DFT results

We ran AM05 on Se_Te× (site 3 of 5) in ordered ZnSe0.375Te0.625 [Cm] (32-atom supercell) and found that its computed widest gap in the density of states around EF is 0.740 eV and its computed HOMO-LUMO energy gap ΔEHL is 0.740 eV. When Si_Ga (site 1 of 2) in InGaAlP3 [Pm] (1-in-4 replacement) is calculated with HSE, the computed widest gap in the density of states around EF is 1.560 eV and the computed HOMO-LUMO energy gap ΔEHL is 0.000 eV. We ran HSE on Ga2MnWO8 [Cmmm] and found that its computed widest gap in the density of states around EF is 1.845 eV, its computed HOMO-LUMO energy gap ΔEHL is 1.845 eV and its largest atomic spin magnetic moment is 2.927 Bohr magnetons. When a neutral H interstitial in LaNiO6At [P312] (27-atom cell) is calculated with HSE (remark: doubtful), the computed widest gap in the density of states around EF is 0.961 eV. Experimentally, undoped CuGaS2 (chalcopyrite, I-42d) has a band gap of 2.4 eV. When Ge_S in chalcopyrite CuGaS2 (1-in-16 replacement) is calculated with DD-RSH-CAM, the computed widest gap in the density of states around EF is 0.764 eV and the computed HOMO-LUMO energy gap ΔEHL is 0.000 eV. When V_S× (next to 3 Cd and 1 Hg) in CdHg2ZnS4 [R3m] (32-atom supercell) is calculated with HSE, the computed widest gap in the density of states around EF is 1.634 eV and the computed HOMO-LUMO energy gap ΔEHL is 1.634 eV. When S_Te× (next to 2 Be) in Be2Hg2STe3 [Pmm2] (32-atom supercell) is calculated with DSH, the computed widest gap in the density of states around EF is 1.060 eV and the computed HOMO-LUMO energy gap ΔEHL is 1.060 eV. When V_Mg× (site 3 of 3) in Mg2ZnO3 [Cmmm] (48-atom supercell) is calculated with HSE (remark: doubtful: the moment doesn't fit the electron count, so bands are partly filled on this k-mesh), the computed widest gap in the density of states around EF is 3.949 eV, the computed HOMO-LUMO energy gap ΔEHL is 0.000 eV, the net spin magnetic moment per cell is 1 Bohr magnetons and the largest atomic spin magnetic moment is 0.107 Bohr magnetons. When Ga2SSeTe [Cc] is calculated with WC, the computed widest gap in the density of states around EF is 1.543 eV and the computed HOMO-LUMO energy gap ΔEHL is 1.543 eV. Experiment gives Li2SnS3 (C2/c) a band gap of 2.38 eV (monoclinic). When Li2SnS3 [C2/c] is calculated with BLYP, the computed widest gap in the density of states around EF is 1.457 eV and the computed HOMO-LUMO energy gap ΔEHL is 1.457 eV. When V_P× (site 4 of 6) in ordered Ga0.875Al0.125P [Pm] (32-atom supercell) is calculated with HSE, the computed widest gap in the density of states around EF is 1.089 eV, the net spin magnetic moment per cell is 1 Bohr magnetons and the largest atomic spin magnetic moment is 0.197 Bohr magnetons. We ran RS-DDH on ordered Mg0.75Zn0.25O [P-43m] and found that its computed widest gap in the density of states around EF is 5.537 eV and its computed HOMO-LUMO energy gap ΔEHL is 5.537 eV. We ran r2SCAN+D3(BJ)-ATM on Ba2ZnUO6 [Fm-3m] and found that its computed widest gap in the density of states around EF is 1.940 eV and its computed HOMO-LUMO energy gap ΔEHL is 1.940 eV. We ran r2SCAN50 on In2Al4As3Sb3 [P3m1] and found that its computed widest gap in the density of states around EF is 2.450 eV and its computed HOMO-LUMO energy gap ΔEHL is 2.450 eV. We ran r2SCAN0 on V2WMoTe8 [P3m1] and found that its computed widest gap in the density of states around EF is 0.868 eV, its computed HOMO-LUMO energy gap ΔEHL is 0.868 eV and its largest atomic spin magnetic moment is 1.681 Bohr magnetons. When B_C in NaCN4H3O [Pmma] (1-in-4 replacement) is calculated with HSEsol, the computed widest gap in the density of states around EF is 3.007 eV, the computed HOMO-LUMO energy gap ΔEHL is 1.769 eV, the net spin magnetic moment per cell is 1 Bohr magnetons and the largest atomic spin magnetic moment is 0.149 Bohr magnetons. When S_Cl in Fr2ScAgCl6 [I4/mmm] (1-in-18 replacement) is calculated with r2SCAN0 (remark: doubtful: the run may have ended in a false, metastable or unconverged electronic or spin state), the computed widest gap in the density of states around EF is 3.781 eV, the computed HOMO-LUMO energy gap ΔEHL is 0.000 eV and the largest atomic spin magnetic moment is 0.730 Bohr magnetons. We ran HSE on O_i× in orthorhombic perovskite CaHfO3 (40-atom supercell) and found that its computed widest gap in the density of states around EF is 6.110 eV and its computed HOMO-LUMO energy gap ΔEHL is 6.110 eV. When Mg2ZnBN3 [P6_3/mmc] is calculated with vdW-DF-C09, the computed widest gap in the density of states around EF is 1.007 eV and the computed HOMO-LUMO energy gap ΔEHL is 1.007 eV. When Pb substituting for Cu in KCuTe [P63/mmc] (1 in 8) is calculated with r2SCAN+rVV10 (remark: doubtful: the moment doesn't fit the electron count, so bands are partly filled on this k-mesh), the computed widest gap in the density of states around EF is 0.282 eV and the computed HOMO-LUMO energy gap ΔEHL is 0.000 eV. When Si_Al in InGa2AlSb4 [I-42m] (1-in-5 replacement) is calculated with rSCAN, the computed widest gap in the density of states around EF is 0.361 eV and the computed HOMO-LUMO energy gap ΔEHL is 0.000 eV. In the lab, undoped InSe (γ, R3m) shows a band gap of 1.29 eV. When Al substituting for In (site 2 of 2) in gamma-InSe [R3m] (25% Al) is calculated with TPSSh, the computed widest gap in the density of states around EF is 1.521 eV and the computed HOMO-LUMO energy gap ΔEHL is 1.521 eV. We ran DSH on CsLaSTe [R3m] and found that its computed widest gap in the density of states around EF is 3.006 eV and its computed HOMO-LUMO energy gap ΔEHL is 3.006 eV. We ran DFT-LDA on a neutral S-on-B antisite in CuBSSe [I212121] (32-atom cell) (remark: doubtful) and found that its computed widest gap in the density of states around EF is 0.505 eV.